PBEsol gives potassium metatantalate (space group R-3) (remark: without LO-TO splitting) a highest Γ-point phonon frequency of 775 cm-1. Experimentally, KTaO3 (phase not stated) has a highest zone-centre phonon of 837 cm⁻¹ (12 K, LO4 mode, infrared). PBEsol gives aluminium thiophosphate (space group I-4) a compression modulus of 25 GPa. LDA gives Ti3Co2Cu (space group P-3m1) a net magnetization of 0.00 Bohr magnetons per atom. r²SCAN predicts that barium triselenide (space group P-421m) (at 1.5 GPa) (remark: without LO-TO splitting) has a highest Γ-point phonon frequency of 256 cm-1. HSE12s gives Mo2WTa3 (space group P4/mmm) a theoretical band gap of 0.00 eV. PBEsol predicts that RbKCa2As2 (space group P4mm) has a c13 of 16.59 GPa, a c33 of 37.62 GPa, a c44 of 5.55 GPa, a Poisson's ratio νH in the Hill approximation of 0.301, a longitudinal acoustic velocity (polycrystalline average) of 3.552 km s⁻¹ and a polycrystalline transverse sound velocity of 1.896 km s⁻¹. PBEsol predicts that PbMnO3 (space group R-3) has an enthalpy of formation of -1.55 eV atom⁻¹. HSE06 predicts that ordered Ba2.5Ca1.5Cd (space group P1) has an enthalpy of formation of -0.10 eV atom⁻¹. HSE06 gives ZnNaRbF6 (space group P312) (remark: doubtful: a missing or small moment may come from starting with too little spin, or none) an average DOS within approximately ±0.2 eV of the Fermi level of 1.176 states/eV per atom. r²SCAN predicts that ZrCa6Se8 (space group Fm-3m) (-2.25% biaxial strain in the (001) plane, other dimensions held) has an E_strained − E_unstrained of 11.10 meV per atom and an avg. in-plane stress (+ = tension) of -3.087 GPa. r²SCAN gives GaZnLa2 (space group Pmm2) an enthalpy of formation of -0.49 eV atom⁻¹. HSE03 predicts that Al3BN2As2 (space group Cm) has a theoretical band gap of 0.35 eV. HSE06 gives Ga2Y2ScN5 (space group R3m) (on the lattice of ScIn2Ga2N5) a mean nearest-neighbour distance of 2.014 Å and an average Y-site bond length (4 nearest neighbors) of 2.163 Å. r²SCAN predicts that PtTa (space group Cmcm) (+1.5% biaxial strain in the (010) plane) has a longest center-to-vertex distance in the Ta coordination polyhedron of 2.844 Å and a strain along the (010) plane normal of -1.224 %. LDA predicts that CdBaCO3F2 (space group P63/m) has a directional harmonic mean hole mass ⟨1/mh*⟩⁻¹ of 2.378 m₀. PET-OMat-S (machine-learned potential) predicts that Ti3Si4C7 (space group R3m) (remark: without LO-TO splitting) has a highest Γ-point phonon frequency of 818 cm-1. LDA predicts that Sn7C (space group Cm) has an average DOS within approximately ±0.2 eV of the Fermi level of 0.223 states/eV per atom. LDA predicts that Sc3Pd (space group Immm) has an average DOS within approximately ±0.4 eV of the Fermi level of 1.114 states/eV per atom. r2SCAN+SOC predicts that V2Nb2TiN5 (space group P3m1) has an average DOS within approximately ±0.2 eV of the Fermi level of 0.301 states/eV per atom. r²SCAN predicts that Pd4Se (space group P-421c) (-3% biaxial strain in the (001) plane, other dimensions held) (remark: without LO-TO splitting) has a highest Γ-point phonon frequency of 252 cm-1. LDA predicts that AlNiRuTi (space group F-43m) (on the lattice of HfRuNiAl) has an average DOS within approximately ±0.2 eV of the Fermi level of 0.780 states/eV per atom, an avg. Fermi velocity vF of 3.194 10⁵ m/s and a largest atomic spin magnetic moment of 0.000 μ_B. LDA predicts that NiCrBaAs2 (space group I-4m2) (+2.4% biaxial strain in the (100) plane) has a net magnetization of 0.39 Bohr magnetons per atom. r²SCAN predicts that Bi2CsF7 (space group Cmmm) has a volume per atom of 19.6 Å^3/atom. PBEsol gives Zn5BeS4Se2 (space group P3m1) a compression modulus of 76 GPa. r²SCAN predicts that Au2Pt (space group C2/m) (+1.2% uniaxial strain along [100]) has an average DOS within approximately ±0.2 eV of the Fermi level of 0.452 states/eV per atom, an E_strained − E_unstrained of 0.327 meV per atom and a uniaxial stress (tension positive) of 0.711 GPa. PBEsol predicts that InGaAlN3 (space group P63mc) has a theoretical direct gap Eg,dir of 0.913 eV. HISS gives α-zinc diphosphide (space group P43212) (+1% biaxial strain in the (001) plane) a theoretical band gap of 2.46 eV. When unstrained ZnP2 (P43212) is measured, the band gap is 2.1 eV (single crystal, indirect gap). PBEsol predicts that ScBaSi (space group P4/nmm) has an average DOS within approximately ±0.2 eV of the Fermi level of 0.977 states/eV per atom, a Drude plasma energy ħω_p averaged over directions of 2.698 eV, a Drude ħω_p (ab-plane component) of 2.655 eV, a Drude plasma energy ħω_p along the c axis of 2.780 eV, an orientation-averaged ρλ product of 18.26 10⁻¹⁶ Ω m² and a bulk resistivity × MFP, basal plane of 17.59 10⁻¹⁶ Ω m². PBEsol predicts that NiIrYP2 (space group I-4m2) has a bulk resistivity × MFP, basal plane of 17.15 10⁻¹⁶ Ω m², a ρλ product along [001] of 9.465 10⁻¹⁶ Ω m², a Poisson's ratio νH in the Hill approximation of 0.372, a longitudinal acoustic velocity (polycrystalline average) of 5.094 km s⁻¹, a polycrystalline transverse sound velocity of 2.300 km s⁻¹ and a Debye characteristic temperature from elastic data of 315.5 K. SevenNet-l3i5 (machine-learned potential) predicts that BaAuCuZn (space group R3m) has a compression modulus of 48 GPa. HSE06 gives In5RuLa (space group P4/mmm) a volume per atom of 24.1 Å^3/atom. r2SCAN-L predicts that Ca3Mg (space group Pm-3m) has an average DOS within approximately ±0.2 eV of the Fermi level of 1.124 states/eV per atom.